[WC] CuAu-type NiPt: magnetic moment per atom = 0.50 μ_B/atom; vs measured: Ni0.5Pt0.5 (alloy, Fm-3m): saturation moment per atom 0.22 μB (average moment per atom)